Computed values

We ran GAM on CsPN2 [Fd-3m, no. 227] and found that its E_f is -0.14 eV atom⁻¹.
When Ga2BN2P [Imm2, no. 44] is calculated with HSE06, the calculated minimum direct band gap is 2.379 eV.
When InZrY2O [P4/mmm, no. 123] is calculated with r2SCAN, the E_f is -1.45 eV atom⁻¹.
We ran PBEsol on VLuS4 [C2/c, no. 15] and found that its density of states within about 0.4 eV of the Fermi energy is 0.359 states/eV per atom, its Hill-averaged shear modulus G_H is 33.73 GPa, its Hill-averaged Young's modulus is 89.30 GPa, its Poisson's ratio ν_H in the Hill approximation is 0.324, its v_L (polycrystal) is 4.972 km s⁻¹ and its polycrystalline shear wave velocity is 2.538 km s⁻¹.
We ran MACE-MPA-0 (machine-learned potential) on BiIn2SbS6 [Pmn2_1, no. 31] and found that its V/N is 25.6 Å3/atom.
We ran HSE06 on TaScCa2O6 [P4/mmm, no. 123] and found that its calculated band-gap energy is 4.54 eV.
When sodium indate [I-42d, no. 122] is calculated with HSE06 (remark: doubtful: it relaxed to a cell whose proportions differ from the given one's by over 8%), the V/N is 15.9 Å3/atom.
When SnGa3Ca4Ba4 [P1, no. 1] is calculated with PBEsol, the V/N is 34.7 Å3/atom.
When Ta3Nb4 [I4/mmm] (-1.6% biaxial strain in the (001) plane) is calculated with HISS+SOC, the density of states within about 0.2 eV of the Fermi energy is 1.115 states/eV per atom, the strain-induced change in total energy is 6.658 meV/atom and the mean in-plane stress σ_∥ (positive = tensile) is -3.740 GPa.
When HgMgS2 [R-3m, no. 166] (2 GPa) is calculated with HLE17, the calculated band-gap energy is 1.92 eV.
When MoP [P-6m2] (+0.5% biaxial strain in the (0001) plane) is calculated with HSE06, the calculated band-gap energy is 0.00 eV. When unstrained MoP (P-6m2) is measured, the band gap is 0 eV (a metal, no gap).
When AgRbCs2F4 [Immm, no. 71] is calculated with PBEsol, the average high-frequency dielectric constant is 2.626 and the long-wavelength index of refraction (isotropic average) is 1.621.